Simulation summary

* PdPt (R-3m), on the lattice of PdNi: LDA computed energy gap 0.00 eV
* LaInTe3 (P3m1): GW (G₀W₀@PBE) computed energy gap 0.97 eV
* ZrHfInC (P-6m2), on the lattice of ZrTiInC: rev-vdW-DF2 computed energy gap 0.00 eV
* HfSiC2 (P6_3mc): HSE06@PBE computed energy gap 1.75 eV
* Hf4ZrCN4 (R3m), -1.2% uniaxial strain along [1-100]: GGA-PBE computed energy gap 0.00 eV
* B4 magnesium monoxide: GW (G₀W₀@PBE) computed energy gap 5.71 eV [experiment: MgO (rock salt, Fm-3m): band gap 7.7 eV]
* rutile-type silicon(IV) oxide: HSE computed energy gap 7.24 eV [experiment: optical gap 8.75 eV (single crystal, 290 K, optical absorption threshold)]
* CuZr (Cm), +1.5% biaxial strain in the (001) plane: GGA-PBE computed energy gap 0.00 eV
* WMoTe4 (Pmma), +1% uniaxial strain along [001]: PBE0@PBE computed energy gap 1.80 eV
* wurtzite GaN (P63mc), -1.2% biaxial strain in the (11-20) plane: GW (G₀W₀@PBE) computed energy gap 2.87 eV [experiment: unstrained GaN (hexagonal, P63mc): band gap 3.4 eV]
* In6GeSSe4, ultrathin sheet: HSE (remark: doubtful: a label or description may not fit the structure that was computed) computed energy gap 0.00 eV
* W (Im-3m), -1.5% biaxial strain in the (001) plane: rVV10 computed energy gap 0.00 eV [experiment: unstrained W (Im-3m): band gap 0 eV (a metal, no gap)]
* ZrTiO4 (Cmmm): HSE computed energy gap 3.53 eV [experiment: ZrTiO4 (alloy, Pbcn): band gap 3.65 eV (diffuse reflectance at room temperature)]
* GaAlSbBi (P3m1), +1.5% biaxial strain in the (0001) plane, other dimensions held: HSE computed energy gap 0.00 eV
* TlInClBr (P4mm), +2% uniaxial strain along [001], other dimensions held: PBE0 computed energy gap 3.17 eV
* Ga2Al2N3P (P3m1): SCAN computed energy gap 0.00 eV
* SrPbZr2O6 (P4/mmm), on the lattice of SrCaZr2O6: LDA computed energy gap 3.07 eV
* BiCu3S3 (R-3), +0.8% biaxial strain in the (0001) plane: r²SCAN computed energy gap 0.86 eV [experiment: unstrained BiCu3S3 (P212121): optical gap 1.45 eV (approximate value)]
* beta′-AuZn, +3% shear strain between [001] and [110]: GGA-PBE computed energy gap 0.00 eV [experiment: unstrained AuZn (CsCl type, Pm-3m): band gap 0 eV (a metal, no gap)]
* FePd2PtNi4 (P4mm), +1.5% uniaxial strain along [001]: r²SCAN computed energy gap 0.00 eV
* WVSn2S8 (C2/m), +1.5% uniaxial strain along [010], other dimensions held: LDA computed energy gap 0.00 eV
* ZrW3C4 (R-3m): GGA-PBEsol computed energy gap 0.00 eV
* NiSc (Pm-3m), +3% biaxial strain in the (001) plane: LDA computed energy gap 0.00 eV
* BaCO3 (Pnma): PBE0 computed energy gap 7.08 eV